Computed values

[optB88-vdW] Pb₅Se₄Te (R3̄m) (remark: doubtful: it includes the strain energy of another functional's geometry): formation energy = -0.56 eV per atom
[PBEsol] tetragonal GeO₂, +5.4% [001]/[100] shear strain: lowest optical phonon at the zone centre (negative if imaginary) = 146.4 cm⁻¹, mean electronic relative permittivity = 4.480, long-wavelength refractive index (mean over directions) = 2.117 [measured: unstrained GeO2 (P42/mnm): electronic permittivity = 4.1 (in the basal plane); unstrained GeO2 (tetragonal, rutile, P42/mnm): refractive index = 2.05]
[HSE06] Hf2RuSi2 (Immm): formation energy = -0.96 eV per atom
[HSE06] Ba2InO3Cl (P4/nmm): calculated smallest direct gap = 4.099 eV
[BLYP+D3(BJ)] Mg₂SeTe (P3m1): volume = 28.8 Å³ per atom
[SevenNet-0 (machine-learned potential)] K₂PtSe₂ (Cmc2₁): shear modulus (Hill average) = 11.74 GPa, Young's modulus (Hill average) = 30.40 GPa, Poisson's ratio (Hill average) = 0.295, longitudinal speed of sound in a polycrystal = 2.846 km/s, transverse speed of sound in a polycrystal = 1.534 km/s, elastic Debye temperature = 166.5 K
[LAK] Al₃PAs₂ (P6₃mc), -3% axial strain in the [11̄00] direction: calculated band gap = 1.87 eV
[HISS] HfV₃P₂ (I4mm), (110) in-plane biaxial strain of +1.5%, no out-of-plane cell relaxation: calculated band gap = 0.00 eV
[PBEsol+D3(BJ)] Cu₂CdSiSe₄ (I4̄2m) (remark: doubtful: it includes the strain energy of another functional's geometry): formation energy = -0.22 eV per atom
[r2SCAN] Lu₂ZrN₃ (P3̄m1): volume = 12.8 Å³ per atom
[EAM (force field)] fluorite-type PtAl₂ (Fm3̄m) (remark: without LO-TO splitting): highest zone-center phonon frequency = 245 cm⁻¹
[TM] MgY₂Co₂ (Immm), pressurized to 1.5 GPa: volume = 18.9 Å³ per atom